DFT results

Pd (Fm-3m), at 1.5 GPa
functional: r2SCAN
lattice constant a: 3.901 angstrom
mass density: 11.90 g cm⁻³
mean nearest-neighbour distance: 2.759 angstrom
minimum first-shell coordination distance d_min of Pd: 2.759 angstrom
maximum first-shell Pd–neighbour separation r_max: 2.759 angstrom
volumetric strain: -0.792 %
experiment: Pd (Fm-3m) at ambient pressure: a = 3.88 Å; Pd (cubic, Fm-3m) at ambient pressure: density 12 g/cm³ (293 K)

tetragonal HfGeO₄ (hafnium germanate) (I-4m2, No. 119)
functional: PBE
average volume per atom: 12.6 Å3/atom
experiment: HfGeO4 (I41/a): volume 10.34 Å³/atom (diffraction)

NbRuCuAl (Pmmm)
functional: PBEsol
formation energy: -0.23 eV/atom

rhombohedral La₂TiBiO₆ (R3, No. 146), P = 4 GPa
functional: r2SCAN
net spin moment: 0.10 μB per atom

La2AlRuO6 (P4/mmm), at 1.5 GPa
functional: WC
calculated VBM–CBM gap: 0.00 eV

orthorhombic AlCu (Pmmn, No. 59), (010) plane strained biaxially by +3.6%
functional: PBE
N(E) within ~0.2 eV of EF: 0.287 states/eV per atom
average vF: 8.446 10⁵ m/s
average in-plane normal stress (+ tensile, − compressive): 2.886 GPa

rhombohedral AlInO₃ (R3c, No. 161)
functional: PBE+D3
remark: doubtful: it includes the strain energy of another functional's geometry
formation energy: -2.27 eV/atom

tetragonal La₂Rh₂Li (P4/mbm, No. 127)
functional: RPBE
elastic tensor component C33: 99.97 GPa
elastic tensor component C44: 17.48 GPa
Poisson's ratio from the Hill-averaged bulk and shear moduli: 0.381
aggregate compressional wave velocity VP: 3.469 km/s
transverse sound velocity vt of the polycrystalline aggregate: 1.521 km/s
θD from elastic constants: 177.4 K

tetragonal zirconium oxide
functional: PBE
mass density: 5.905 g cm⁻³
mean nearest-neighbour distance: 2.080 angstrom
lattice constant a: 3.623 angstrom
unit cell dimension c: 5.280 angstrom
shortest distance between zirconium and a neighbouring atom: 2.080 angstrom
experiment: density 6.1 g/cm³ (tetragonal, high-temperature form), a = 3.599, c = 5.159 Å (powder X-ray diffraction)

monoclinic Al₂Sc₂InN₅ (C2/m, No. 12)
functional: LDA
average distance from the Al site to its 6 nearest neighbors: 2.092 angstrom

hexagonal CdF₂ (cadmium(II) fluoride) (P6₂22, No. 180)
functional: PBEsol
average volume per atom: 31.6 Å3/atom
experiment: CdF2 (Fm-3m): volume 13.03 Å³/atom (diffraction)

tetragonal Ta₂WMo₂ (I4mm, No. 107), (001) plane strained biaxially by +0.75%
functional: PBE
N(E) within ~0.2 eV of EF: 0.509 states/eV per atom
total energy per atom referenced to zero strain: 2.627 meV per atom
average in-plane normal stress (+ tensile, − compressive): 3.336 GPa

tetragonal Al₃In (I4/mmm, No. 139), (001) plane strained biaxially by +1%
functional: PET-OMat-S (machine-learned potential)
remark: without LO-TO splitting
top zone-centre optical mode: 236 1/cm

orthorhombic ZnSnO₃ (zinc tin trioxide) (Pnma, No. 62)
functional: MACE-MPA-0 (machine-learned potential)
average volume per atom: 11.5 Å3/atom

tetragonal Na₃TaO₈ (I-42m, No. 121)
functional: r2SCAN
remark: doubtful
harmonic average of the effective mass of holes over crystal directions: 5.059 m₀

tetragonal BaSrTi₂O₆ (BST 50/50) (P4/mmm, No. 123), (100) biaxial strain, ε∥ = +1.5%, ε⊥ = 0
functional: PBE
average electron effective mass: 0.57 m₀